We ran PET-OMat-S (machine-learned potential) on SnSi11 in R3 and found that its elastic constant C44 is 46.66 GPa.
We ran PET-OMat-S (machine-learned potential) on Na3As in P63/mmc and found that its elastic constant C44 is 8.78 GPa, its Hill-averaged Poisson ratio is 0.252, its longitudinal sound speed in the polycrystalline material is 3.994 km s⁻¹, its v_t (polycrystal) is 2.301 km s⁻¹ and its Debye temperature Θ_D from the average sound velocity is 258.4 K.
We ran PBE on Mo in Im-3m and found that its elastic constant C44 is 99.57 GPa, its Hill-averaged Poisson ratio is 0.304, its longitudinal sound speed in the polycrystalline material is 6.430 km s⁻¹, its v_t (polycrystal) is 3.411 km s⁻¹ and its Debye temperature Θ_D from the average sound velocity is 452.4 K. In the lab, it shows a C44 of 110 GPa (single crystal, 293 K, ultrasonic), a Poisson's ratio of 0.31 (293 K), a longitudinal speed of sound of 6.29 km/s (293 K), a transverse speed of sound of 3505 m/s (293 K) and a Debye temperature of 380 K (approximate value).
We ran PET-MAD-S 1.6 (machine-learned potential) on Ta3NbC4 in R-3m and found that its elastic constant C44 is 197.7 GPa.
When rock-salt yttrium monosulfide in Fm-3m is calculated with r²SCAN, the elastic constant C44 is 27.45 GPa, the Hill-averaged Poisson ratio is 0.287, the longitudinal sound speed in the polycrystalline material is 5.911 km s⁻¹, the v_t (polycrystal) is 3.229 km s⁻¹ and the Debye temperature Θ_D from the average sound velocity is 388.0 K. In experiments on YS (Fm-3m), the C44 is 30 GPa, the Poisson's ratio is 0.284 (NaCl type, polycrystal), the longitudinal speed of sound is 5.79 km/s (from the elastic constants, on a single crystal), the transverse speed of sound is 3.181 km/s (single crystal, isotropic average of ultrasonic single-crystal elastic constants) and the Debye temperature is 370 K (from elastic constants, calculated from measured sound velocities, sound velocity).
When CuSe in P42/mmc is calculated with PBEsol, the elastic constant C44 is -4.83 GPa.
We ran MACE-MPA-0 (machine-learned potential) on wurtzite GaAs in P63mc and found that its elastic constant C44 is 25.80 GPa, its Hill-averaged Poisson ratio is 0.292, its hardness (Vickers, empirical estimate) is 4.795 GPa, its longitudinal sound speed in the polycrystalline material is 4.620 km s⁻¹, its v_t (polycrystal) is 2.503 km s⁻¹ and its Debye temperature Θ_D from the average sound velocity is 289.5 K. As measured, GaAs (F-43m) has a Poisson's ratio of 0.24, a microindentation hardness of 721 kgf/mm², a longitudinal speed of sound of 5.24 km/s and a transverse speed of sound of 3.35 km/s (single crystal, 300 K, piezoelectrically active shear mode). As measured, GaAs (cubic, F-43m) has a Debye temperature of 344 K.
We ran PET-MAD-S 1.6 (machine-learned potential) on In2TeS in R-3m and found that its elastic constant C44 is 23.48 GPa, its Hill-averaged Poisson ratio is 0.316, its longitudinal sound speed in the polycrystalline material is 3.518 km s⁻¹, its v_t (polycrystal) is 1.826 km s⁻¹ and its Debye temperature Θ_D from the average sound velocity is 204.6 K.
When NiAg in P-6m2 is calculated with EAM (force field), the elastic constant C44 is 31.63 GPa.
When In4AlP2Sb3 in R3m is calculated with PET-MAD-S 1.6 (machine-learned potential), the elastic constant C44 is 21.62 GPa.
We ran MACE-MPA-0 (machine-learned potential) on RbLuAsI in R3m and found that its elastic constant C44 is 3.19 GPa, its Hill-averaged Poisson ratio is 0.321, its longitudinal sound speed in the polycrystalline material is 2.109 km s⁻¹, its v_t (polycrystal) is 1.083 km s⁻¹ and its Debye temperature Θ_D from the average sound velocity is 110.8 K.
We ran PET-OMAD-S (machine-learned potential) on rutile tungsten dioxide in P42/mnm and found that its elastic constant C44 is 127.5 GPa and its Hill-averaged Poisson ratio is 0.296.
When InScN2 in P3m1 is calculated with PET-OMat-S (machine-learned potential), the elastic constant C44 is 49.01 GPa, the Hill-averaged Poisson ratio is 0.326, the longitudinal sound speed in the polycrystalline material is 6.183 km s⁻¹, the v_t (polycrystal) is 3.140 km s⁻¹ and the Debye temperature Θ_D from the average sound velocity is 422.1 K.
We ran SevenNet-0 (machine-learned potential) on Ni2Cu5 in R-3m and found that its elastic constant C44 is 35.97 GPa, its Hill-averaged Poisson ratio is 0.374, its longitudinal sound speed in the polycrystalline material is 4.796 km s⁻¹, its v_t (polycrystal) is 2.150 km s⁻¹ and its Debye temperature Θ_D from the average sound velocity is 321.0 K.
When GaAl3In2N6 in P3m1 is calculated with PET-MAD-S 1.6 (machine-learned potential), the elastic constant C44 is 74.44 GPa, the Hill-averaged Poisson ratio is 0.285, the hardness (Vickers, empirical estimate) is 13.59 GPa, the longitudinal sound speed in the polycrystalline material is 7.545 km s⁻¹, the v_t (polycrystal) is 4.138 km s⁻¹ and the Debye temperature Θ_D from the average sound velocity is 596.3 K.
We ran SevenNet-l3i5 (machine-learned potential) on GaAlAsSb in R3m and found that its elastic constant C44 is 20.83 GPa, its Hill-averaged Poisson ratio is 0.311, its hardness (Vickers, empirical estimate) is 3.334 GPa, its longitudinal sound speed in the polycrystalline material is 4.239 km s⁻¹, its v_t (polycrystal) is 2.219 km s⁻¹ and its Debye temperature Θ_D from the average sound velocity is 245.8 K.